Calculated properties

Formula & Symmetry & System & Functional & Average volume per atom [Å³/atom] & measured \\
\hline
Mg2Y2Rh4SnSi3 & P-1 & P-1 order with 42% unlike pairs & r2SCAN meta-GGA & 17.6 & - \\
Ti2AuAg & Pmm2 & - & r2SCAN meta-GGA & 17.0 & - \\
MgLaNi2As2 & P-3m1 & - & SCAN & 17.0 & - \\
MoAsP & Pca2_1 & -1% biaxial strain in the (001) plane & PET-MAD-S 1.6 (machine-learned potential) & 15.9 & - \\
V6Ni3Pt & Amm2 & at 8 GPa & r2SCAN meta-GGA & 12.1 & - \\
O (oxygen) & P4_12_12 & at 4 GPa & rVV10 & 13.1 & - \\
AlSBr & P3m1 & - & r2SCAN+D3(BJ) & 24.7 & - \\
Sr2Bi2O2Se3 & C2/m & at 6 GPa & PET-OMAD-S (machine-learned potential) & 21.5 & Sr2Bi2O2Se3 (P21/c) at ambient pressure: volume 24.33 Å³/atom (295 K, diffraction) \\